Calculated properties

Task: estimate the rVV10 result for ReSSe (No. 156).
Answer: computed band gap 0.0 eV
Measurements on ReSSe (alloy, P-1) find an optical gap of 1.39 eV (exciton peak in optical absorption).

Q: What does optB88-vdW give for Ir2Ru (No. 164)?
A: The computed band gap is 0.0 eV.

Task: estimate the M05-2X result for BiSc3SeTe5 (No. 8) (ε_biax = -2% in the (100) plane).
Answer: computed band gap 3.4 eV

Q: What does DFT-HSE06 give for Ca2Pt3Rh (No. 166) (+4.5% [1-100]/[0001] shear strain)?
A: The computed band gap is 0.0 eV.